MgScCu2 (space group P4/mmm) / r2SCAN / ab-plane electron-phonon resistivity at 300 K 13.25 micro-ohm cm / 300 K lattice-scattering resistivity along c 10.96 micro-ohm cm / total EPC strength λ 0.380 / electron mean free path (EMFP) at 300 K 7.934 nm
NiAs-type TiAs, pressurized to 8 GPa / r2SCAN / ab-plane electron-phonon resistivity at 300 K 42.41 micro-ohm cm / 300 K lattice-scattering resistivity along c 19.98 micro-ohm cm / total EPC strength λ 0.329 / electron mean free path (EMFP) at 300 K 4.322 nm
Ta4Nb5 (space group P-3m1), using the Ta4W5 cell parameters / PBEsol / ab-plane electron-phonon resistivity at 300 K 14.77 micro-ohm cm / 300 K lattice-scattering resistivity along c 15.37 micro-ohm cm / total EPC strength λ 0.997 / electron mean free path (EMFP) at 300 K 3.337 nm
Hf2InC (space group R3m) / r2SCAN / ab-plane electron-phonon resistivity at 300 K 8.758 micro-ohm cm / 300 K lattice-scattering resistivity along c 88.58 micro-ohm cm / total EPC strength λ 0.157 / electron mean free path (EMFP) at 300 K 19.80 nm [experimental value: Hf2InC (P63/mmc): resistivity 19 μΩ cm (300 K), resistivity 20 μΩ cm (polycrystal, 295 K)]
hexagonal Laves phase Be2W / r2SCAN / ab-plane electron-phonon resistivity at 300 K 42.16 micro-ohm cm / 300 K lattice-scattering resistivity along c 25.66 micro-ohm cm / total EPC strength λ 0.605 / electron mean free path (EMFP) at 300 K 6.158 nm [experimental value: electron–phonon coupling constant 0.44 (polycrystal, by McMillan's formula, McMillan formula with Tc = 1.05 K)]
La2Pd2GeAs (space group P-6m2) / r2SCAN / ab-plane electron-phonon resistivity at 300 K 45.29 micro-ohm cm / 300 K lattice-scattering resistivity along c 540.1 micro-ohm cm / total EPC strength λ 0.842 / electron mean free path (EMFP) at 300 K 4.764 nm
WIrCu (space group P4/nmm), on the lattice of RuIrCu / PBEsol / ab-plane electron-phonon resistivity at 300 K 9.218 micro-ohm cm / 300 K lattice-scattering resistivity along c 22.93 micro-ohm cm / total EPC strength λ 0.363 / electron mean free path (EMFP) at 300 K 6.908 nm
ReO3 (space group P6_322) / PBEsol / ab-plane electron-phonon resistivity at 300 K 15.89 micro-ohm cm / 300 K lattice-scattering resistivity along c 12.58 micro-ohm cm / total EPC strength λ 0.188 / electron mean free path (EMFP) at 300 K 17.03 nm [experimental value: ReO3 (Pm-3m): resistivity 6.95 μΩ cm (300 K), resistivity 10 μΩ cm (300 K)]
Hf4SnC2As (space group P-6m2) / r2SCAN / ab-plane electron-phonon resistivity at 300 K 13.94 micro-ohm cm / 300 K lattice-scattering resistivity along c 56.45 micro-ohm cm / total EPC strength λ 0.196 / electron mean free path (EMFP) at 300 K 14.54 nm
Ru7Rh2 (space group P-31m) / r2SCAN / ab-plane electron-phonon resistivity at 300 K 13.66 micro-ohm cm / 300 K lattice-scattering resistivity along c 16.55 micro-ohm cm / total EPC strength λ 0.711 / electron mean free path (EMFP) at 300 K 4.661 nm
Sc6Ga2N (space group Fm-3m), -0.5% isotropic strain within the (001) plane / PBEsol / ab-plane electron-phonon resistivity at 300 K 49.51 micro-ohm cm / 300 K lattice-scattering resistivity along c 49.48 micro-ohm cm / total EPC strength λ 0.272 / electron mean free path (EMFP) at 300 K 4.997 nm
Ta2ZrV2N5 (space group P3m1) / r2SCAN / ab-plane electron-phonon resistivity at 300 K 23.07 micro-ohm cm / 300 K lattice-scattering resistivity along c 200.2 micro-ohm cm / total EPC strength λ 0.314 / electron mean free path (EMFP) at 300 K 13.68 nm
cubic ZrN, uniaxial [001] strain of -2.4% / PBEsol / ab-plane electron-phonon resistivity at 300 K 11.78 micro-ohm cm / 300 K lattice-scattering resistivity along c 8.925 micro-ohm cm / total EPC strength λ 0.684 / electron mean free path (EMFP) at 300 K 6.338 nm [experimental value: unstrained ZrN (Fm-3m): resistivity 20 μΩ cm (ceramic), electron–phonon coupling constant 0.67; unstrained ZrN (NaCl type, Fm-3m): resistivity 13.6 μΩ cm (298 K)]
Hf4AsC2S (space group P-6m2), using the Hf4AuC2S cell parameters / PBEsol / ab-plane electron-phonon resistivity at 300 K 24.67 micro-ohm cm / 300 K lattice-scattering resistivity along c 49.17 micro-ohm cm / total EPC strength λ 0.388 / electron mean free path (EMFP) at 300 K 8.292 nm
CdSc2O (space group R3m), on the lattice of MgSc2O / r2SCAN / ab-plane electron-phonon resistivity at 300 K 45.24 micro-ohm cm / 300 K lattice-scattering resistivity along c 199.7 micro-ohm cm / total EPC strength λ 0.614 / electron mean free path (EMFP) at 300 K 3.602 nm
TiNiCuSi2 (space group I-4m2) / r2SCAN / ab-plane electron-phonon resistivity at 300 K 16.93 micro-ohm cm / 300 K lattice-scattering resistivity along c 17.84 micro-ohm cm / total EPC strength λ 0.261 / electron mean free path (EMFP) at 300 K 8.351 nm
Ti4ZnSiC2 (space group P-6m2) / r2SCAN / ab-plane electron-phonon resistivity at 300 K 19.36 micro-ohm cm / 300 K lattice-scattering resistivity along c 137.7 micro-ohm cm / total EPC strength λ 0.322 / electron mean free path (EMFP) at 300 K 7.161 nm
Y2Pt3PdSi2 (space group P3m1) / r2SCAN / ab-plane electron-phonon resistivity at 300 K 16.10 micro-ohm cm / 300 K lattice-scattering resistivity along c 58.29 micro-ohm cm / total EPC strength λ 0.412 / electron mean free path (EMFP) at 300 K 7.431 nm
BaLiCuSi (space group R3m) / r2SCAN / ab-plane electron-phonon resistivity at 300 K 29.27 micro-ohm cm / 300 K lattice-scattering resistivity along c 91.65 micro-ohm cm / total EPC strength λ 0.341 / electron mean free path (EMFP) at 300 K 7.664 nm
TiAu3 (space group I4/mmm) / PBEsol / ab-plane electron-phonon resistivity at 300 K 32.69 micro-ohm cm / 300 K lattice-scattering resistivity along c 45.31 micro-ohm cm / total EPC strength λ 0.504 / electron mean free path (EMFP) at 300 K 3.708 nm
PdCu3 (space group P6_3/mmc) / PBEsol / ab-plane electron-phonon resistivity at 300 K 3.140 micro-ohm cm / 300 K lattice-scattering resistivity along c 2.959 micro-ohm cm / total EPC strength λ 0.120 / electron mean free path (EMFP) at 300 K 29.66 nm
MgNi2Ga (space group P4/mmm) / r2SCAN / ab-plane electron-phonon resistivity at 300 K 7.970 micro-ohm cm / 300 K lattice-scattering resistivity along c 10.05 micro-ohm cm / total EPC strength λ 0.339 / electron mean free path (EMFP) at 300 K 12.85 nm
VRuIr6 (space group P4/mmm) / r2SCAN / ab-plane electron-phonon resistivity at 300 K 13.65 micro-ohm cm / 300 K lattice-scattering resistivity along c 14.24 micro-ohm cm / total EPC strength λ 0.471 / electron mean free path (EMFP) at 300 K 5.356 nm
AlB2 (space group P6/mmm) / r2SCAN / ab-plane electron-phonon resistivity at 300 K 4.194 micro-ohm cm / 300 K lattice-scattering resistivity along c 3.501 micro-ohm cm / total EPC strength λ 0.473 / electron mean free path (EMFP) at 300 K 27.41 nm
ZrTa5Pt2 (space group P-4m2), using the TiTa5Pt2 cell parameters / r2SCAN / ab-plane electron-phonon resistivity at 300 K 122.1 micro-ohm cm / 300 K lattice-scattering resistivity along c 76.91 micro-ohm cm / total EPC strength λ 0.661 / electron mean free path (EMFP) at 300 K 3.265 nm
NbSiSb (space group P4/nmm) / r2SCAN / ab-plane electron-phonon resistivity at 300 K 17.70 micro-ohm cm / 300 K lattice-scattering resistivity along c 23.15 micro-ohm cm / total EPC strength λ 0.096 / electron mean free path (EMFP) at 300 K 24.30 nm
Sr2Ir3Ag (space group R-3m) / PBEsol (remark: doubtful) / ab-plane electron-phonon resistivity at 300 K 108.7 micro-ohm cm / 300 K lattice-scattering resistivity along c 417.4 micro-ohm cm / total EPC strength λ 1.440 / electron mean free path (EMFP) at 300 K 1.391 nm
CoGa2 (space group P4/mmm) / PBEsol / ab-plane electron-phonon resistivity at 300 K 7.665 micro-ohm cm / 300 K lattice-scattering resistivity along c 17.15 micro-ohm cm / total EPC strength λ 0.346 / electron mean free path (EMFP) at 300 K 11.78 nm
AgCu6Ge (space group P-6m2) / r2SCAN / ab-plane electron-phonon resistivity at 300 K 11.44 micro-ohm cm / 300 K lattice-scattering resistivity along c 6.306 micro-ohm cm / total EPC strength λ 0.323 / electron mean free path (EMFP) at 300 K 14.14 nm
Mo2GaC (space group R3m) / r2SCAN / ab-plane electron-phonon resistivity at 300 K 14.27 micro-ohm cm / 300 K lattice-scattering resistivity along c 42.05 micro-ohm cm / total EPC strength λ 0.388 / electron mean free path (EMFP) at 300 K 6.404 nm
LaCu2GaGe (space group I4mm), using the LaRh2GaGe cell parameters / r2SCAN / ab-plane electron-phonon resistivity at 300 K 18.29 micro-ohm cm / 300 K lattice-scattering resistivity along c 12.99 micro-ohm cm / total EPC strength λ 0.361 / electron mean free path (EMFP) at 300 K 9.370 nm
Sc4AlGaN2 (space group P-6m2), on the lattice of Sc4InGaN2 / PBEsol / ab-plane electron-phonon resistivity at 300 K 27.97 micro-ohm cm / total EPC strength λ 0.670 / electron mean free path (EMFP) at 300 K 3.770 nm